First-principles data

Within r2SCAN+SOC, tetragonal Y2HfGa2 [P4/mbm] (remark: doubtful) is found to have a density of states within about 0.2 eV of the Fermi energy of 0.620 states/eV per atom.

Within r2SCAN+SOC, rhombohedral BaCoF6 [R-3m] is found to have a net spin moment of 0.62 μB per atom.

The neutral Zn_{i} defect in monoclinic LaZnF5 [C2/c] (calculated in a cell of 28 atoms) was studied in DD-r2SCANH, where its calculated largest spacing between adjacent energy levels near the Fermi level equals 6.745 eV and its calculated E_LUMO − E_HOMO equals 6.745 eV.

orthorhombic KInSe [Cmcm] was studied in DFT (r2SCAN), where its cell parameter a equals 4.041 Å, its cell length b equals 17.83 Å, its c lattice constant equals 5.253 Å, its volumetric mass density equals 4.087 g/cc, its mean NN distance equals 2.951 Å and its separation of the closest pair of atoms equals 2.752 Å.

Within DFT (r2SCAN), rhombohedral LaNiO3 is found to have a density of states within about 0.4 eV of the Fermi energy of 0.120 states/eV per atom, a spin polarisation near the Fermi level of 89.58 % and a highest spin moment of any atom of 0.996 μB.

Within DFT (r2SCAN), a (110)-oriented orthorhombic Y3RhPd2InSn2 surface [Amm2] (5.3 Å thick) is found to have a mean NN distance of 2.752 Å, a slab thickness between the outermost nuclei of 4.534 Å and a separation of the closest pair of atoms of 2.652 Å.

Within DFT (r2SCAN), monoclinic CsTe4 [P21/c] is found to have a cell parameter a of 8.046 Å, a cell length b of 7.344 Å and a c lattice constant of 14.44 Å.

tetragonal CoPt4 [I4/m] was studied in hybrid DFT (HSE06), where its net spin moment equals 0.80 μB per atom.

Y2NiSi2 [C2/m] was studied in SevenNet-l3i5 (machine-learned potential), where its K_0 equals 98 GPa.

The Ta_{Ag} defect in chalcopyrite silver gallium telluride (site fraction 1/8) was studied in HSE12s, where its calculated largest spacing between adjacent energy levels near the Fermi level equals 0.644 eV and its calculated E_LUMO − E_HOMO equals 0.000 eV. When undoped AgGaTe2 (I-42d) is measured, the band gap is 1.32 eV.

monoclinic VCdI4 [C2/m] was studied in rVV10, where its K_0 equals 22 GPa.

Within DFT (r2SCAN), the neutral Pt_{Ta} defect (next to 6 Pt, 2 Rh and 4 Ta) in orthorhombic Ta6RhPt5 [Immm] (calculated in a cell of 36 atoms) is found to have a density of states within about 0.4 eV of the Fermi energy of 0.567 states/eV per atom.

a (110)-oriented tetragonal TiTaIr2 surface [P4/mmm] (4.1 Å thick) was studied in DFT (r2SCAN), where its surface energy equals 2.66 J m⁻².

Within DFT (PBEsol), Cu2CdGeSeTe3 [Cm] is found to have a volume of 26.5 A^3/atom.

Within DFT (PBEsol), a neutral Nb vacancy in Nb2PtGa3 [P63/mmc] (36-atom cell) is found to have a density of states within about 0.4 eV of the Fermi energy of 0.446 states/eV per atom.

Within PET-OMAD-S (machine-learned potential), the neutral V_{Ti} defect (15-fold site) in hexagonal Ti5Pt3 [P63/mcm] (32-atom cell, Ti-rich growth conditions) is found to have a formation energy of 3.04 eV.

Within DFT (r2SCAN), the (010) surface of Ag7Cu3 [Amm2] (4.0 Å film) is found to have a calculated energy band gap of 0.00 eV.

Within hybrid DFT (HSE06), the Zn_{Ti} defect (6-fold site) in Ti3C2Si MAX phase (site fraction 1/24) is found to have a substitution energy E_sub of 5.44 eV.

Within HISS, the neutral V_{Au} defect (next to 1 Au, 1 In and 6 Sn) in trigonal PdAu3In3Sn3 [P3m1] (calculated in a cell of 30 atoms) is found to have a density of states within about 0.4 eV of the Fermi energy of 0.292 states/eV per atom.

A (100) film of HgTlCl (about 9 Å thick (on the ordered crystal's own axes)) was studied in SCAN+rVV10, where its E_vac − E_VBM equals 5.48 eV.

Within hybrid DFT (HSE06), the Bi_{Si} defect in antifluorite magnesium silicide (site fraction 1/16) is found to have a calculated largest spacing between adjacent energy levels near the Fermi level of 0.395 eV and a calculated E_LUMO − E_HOMO of 0.000 eV. As measured, undoped Mg2Si (antifluorite, Fm-3m) has a band gap of 0.78 eV.

The neutral O_{i} defect in monoclinic Sc2InHf2N5 [C2/m] (calculated in a cell of 30 atoms) was studied in DFT (PBEsol), where its density of states within about 0.4 eV of the Fermi energy equals 0.192 states/eV per atom.

Within DFT (r2SCAN), the Mg_{Ag} defect in rhombohedral AgNiTe2 [R-3m] (site fraction 1/7) is found to have a substitution energy E_sub of -1.05 eV.

monoclinic Zr3Nb2TaGe4 [P2/m] was studied in DFT (r2SCAN), where its density of states within about 0.4 eV of the Fermi energy equals 0.362 states/eV per atom and its mixing energy relative to Zr5TaGe4 and Nb5TaGe4 in the P4/m structure equals -9.746 meV per atom.

Within HISS, a sheet of ScBi2SbSe6 [Cm] (1 layer) (remark: doubtful) is found to have an electron affinity of 4.72 eV.

Within DFT (PBEsol), the neutral v_{Zr} defect in hexagonal Zr2V3Ir [P63/mmc] (36-atom host supercell, chemical potentials taken from the elemental phases) is found to have a formation energy of 4.94 eV.

The neutral Ti_{Be} defect in B2 BeTi (calculated in a cell of 64 atoms) was studied in DFT (LDA) (remark: doubtful: the moment doesn't fit the electron count, so bands are partly filled on this k-mesh), where its total spin magnetic moment of the cell equals 1.075 μB and its highest spin moment of any atom equals 0.451 μB.

Within hybrid DFT (HSE06), a (100)-oriented tetragonal SrCuPtGe2 surface [I-4m2] (10.7 Å thick) (remark: doubtful: it includes the strain energy of another functional's geometry) is found to have a surface energy of 0.93 J m⁻².

Within DFT (r2SCAN), a (11-20)-oriented rhombohedral LiSn3BiTe5 surface [R3m] (8.8 Å thick) is found to have an electron affinity of 3.89 eV.

orthorhombic AuSn4Sb3 [Pmn21] was studied in DFT (PBEsol), where its volume equals 34.4 A^3/atom.

Within mBEEF, tetragonal LaNiAs2 [P4/nmm] (remark: doubtful: it includes the strain energy of another functional's geometry) is found to have a formation energy per atom of -1.00 eV/atom.

Within hybrid DFT (HSE06), the (010) surface plane of monoclinic scandium(III) selenide (Sc2Se3) [P21/m] (13.3 Å thick) is found to have a calculated min. direct gap of 2.152 eV. Experiment gives bulk Sc2Se3 (Fddd) a band gap of 2.13 eV.